YZn2 in Fd-3m, fixed HfZn2 cell | MACE-MPA-0 (machine-learned potential) | K0 161 GPa
SnSi3 in R3m, -3% uniaxial strain along [0001] | PBE | E_strain 9.598 meV atom⁻¹ | uniaxial stress σ (positive in tension) -4.243 GPa
O2Ti in Fd-3m | PBE | lowest zone-centre optic mode frequency (negative when imaginary) 30.09 cm⁻¹ | mean electronic dielectric constant ε∞ 3.224 | mean long-wavelength refractive index 1.796 | optical birefringence (extraordinary minus ordinary) 0.000; vs measured: O2Ti (anatase, I41/amd): refractive index 2.52 (mean index); O2Ti (rutile, P42/mnm): electronic permittivity 7.37 (weighted mean over directions), size of the birefringence 0.287 (mean value)
AlCoP2S6, nanosheet | LDA | highest spin moment of any atom 1.642 μB
GeMgSb2Zn in P-6m2 | PET-MAD-S 1.6 (machine-learned potential) | isotropic shear modulus μ (Hill approximation) 8.76 GPa | VRH-averaged elastic modulus E 24.46 GPa | elastic stiffness constant C11 70.28 GPa | elastic stiffness constant C12 36.68 GPa | elastic stiffness constant C13 23.23 GPa | elastic stiffness constant C33 54.84 GPa
C2TaTi in Imma | RPBE | density of states N(E) averaged over approximately EF ± 0.4 eV 0.286 states/eV per atom
Mg6S5Se in P3m1 | MACE-MPA-0 (machine-learned potential) | ΔHf -1.39 eV atom⁻¹
ordered Si0.5Ge0.25Sn0.25 in Cm | PBEsol | cell length a 15.19 Å | lattice parameter b 4.020 Å | lattice parameter c 9.696 Å | ρ_calc 4.330 g/cc | average nearest-neighbor distance 2.434 Å | interaxial angle β in the conventional cell 105.9 degrees
wurtzite SeZn, (0001) biaxial strain, ε = +2% | PET-MAD-S 1.6 (machine-learned potential) | mean atomic volume 23.4 A^3/atom; vs measured: unstrained SeZn (P63mc): volume 22.39 Å³/atom (diffraction)
y-O7Si2Y2, -1% strain applied along the [100] axis | PBEsol | E_strain 0.446 meV atom⁻¹ | uniaxial stress σ (positive in tension) -1.062 GPa
ordered Ta0.375Nb0.625 in Pmmm | LDA | mean atomic volume 17.2 A^3/atom
S3SnSr in R3m | PBE | mh* (harmonic average over directions) 1.276 m₀
AgCo2Cu in P-6m2 | LDA | density of states N(E) averaged over approximately EF ± 0.2 eV 1.121 states/eV per atom | average vF 2.856 10⁵ m/s | spin polarization ratio near the Fermi energy -68.93 % | highest spin moment of any atom 1.491 μB
CaFeMnP2 in I-4m2 | SevenNet-0 (machine-learned potential) | K0 83 GPa
BaNb2O6Sr in P4/mmm | MACE-MPA-0 (machine-learned potential) | isotropic shear modulus μ (Hill approximation) 72.53 GPa | VRH-averaged elastic modulus E 189.4 GPa | elastic stiffness constant C11 310.0 GPa | elastic stiffness constant C12 90.98 GPa | elastic stiffness constant C13 88.87 GPa | elastic stiffness constant C33 307.7 GPa
ordered TiSi0.5Ge0.5 in Pmmm, (100) biaxial strain, ε = +2.4% | PBE (remark: without LO-TO splitting) | ω_max(Γ) 351 cm⁻¹
Mg2Zn3O5 in Imm2, +1% uniaxial strain along [100] | MACE-MPA-0 (machine-learned potential) | mean atomic volume 12.4 A^3/atom
CoMn2Ni in Pmmm, (100) biaxial strain, ε = +2.25% | WC | density of states N(E) averaged over approximately EF ± 0.4 eV 1.297 states/eV per atom | spin polarization ratio near the Fermi energy -18.51 % | highest spin moment of any atom 2.653 μB
NiSb in Fm-3m | PET-OMat-S (machine-learned potential) | energy per atom referenced to the P63/mmc structure 272.7 meV atom⁻¹
AlIn2N6Y3 in P4mm | BLYP (remark: doubtful) | mh* (harmonic average over directions) 0.834 m₀
AsBr3Ca3 in Pm-3m | r2SCAN | mean atomic volume 29.8 A^3/atom
ordered W0.5Mo0.5Se2 in P-6m2 | LDA (remark: doubtful: it includes the strain energy of another functional's geometry) | ΔHf -0.65 eV atom⁻¹
NiO in R-3m | PBEsol | mean atomic volume 8.7 A^3/atom; vs measured: NiO (Fm-3m): volume 9.12 Å³/atom (diffraction)
ordered Si3.5Ge1.5C2 in Imm2, (001) biaxial strain, ε∥ = -3.6%, ε⊥ = 0 | PBEsol (remark: doubtful) | E_strain 39.05 meV atom⁻¹